{"formula": "CuHg₂AlSe₄", "sg": "I-42m, tetragonal", "xc": "r2SCAN+rVV10", "mass density [g/cc]": 6.73, "ΔE vs. competing phases [meV atom⁻¹]": 21, "cohesive energy of the solid [eV atom⁻¹]": 3.00}
{"formula": "BaCuScS₃", "sg": "Cmcm, orthorhombic", "xc": "DFT-r2SCAN", "clamped-ion permittivity ε∞ computed with the r2SCAN functional": 6.87}
{"formula": "CdZn₃S₄", "sg": "I-42m, tetragonal", "xc": "DFT-HSE06", "calculated bandgap [eV]": 2.99, "observed": "Cd0.25Zn0.75S (alloy, P63mc): band gap = 3.2 eV (film, optical absorption)"}
{"formula": "vanadium dioxide(B)", "sg": "C2/m, monoclinic", "case": "double counting: fixed, bands: r2scan, kelvin: 600, wavelength: 633", "xc": "r2SCAN+DMFT at 600 K with no U on the anions and a fixed double counting, paramagnetic, from the conductivity under 0.5 eV", "DMFT plasma energy from the partial conductivity sum rule with a cutoff of 0.5 eV [eV]": 1.97}
{"formula": "Ga₄GeSb₂Se", "sg": "I-42m, tetragonal", "xc": "DFT-r2SCAN", "shear modulus of elasticity [GPa]": 34, "modulus of elasticity in tension [GPa]": 85}
{"formula": "V₆Mo", "sg": "R-3, rhombohedral", "xc": "DFT-r2SCAN", "electrical resistivity of a square nanowire 8 nm wide at 300 K (r2SCAN, with any SOC correction) [μΩ-cm]": 38.5, "τ_Drude(300 K) [fs]": 4.41, "electrical resistivity due to phonon scattering at 77 K in the Ziman approximation, using r2SCAN with any correction for spin-orbit interaction [μΩ-cm]": 3.91, "ħω_p (r²SCAN) [eV]": 5.89, "relative increase in electron-phonon resistivity with temperature at 300 K in r²SCAN (spin-orbit correction included, if any) [% per K]": 0.377, "ratio of worst-direction to best-direction resistivity in r2SCAN, after any SOC correction": 1.06}
{"formula": "CaBi₂O₆", "sg": "P-31m, trigonal", "xc": "DFT-HSE06", "magnetic moment [μB/atom]": 0.00}
{"formula": "Fe₃Co₄Si", "sg": "I4/mmm, tetragonal", "xc": "DFT-r2SCAN", "calculated bandgap [eV]": 0.00}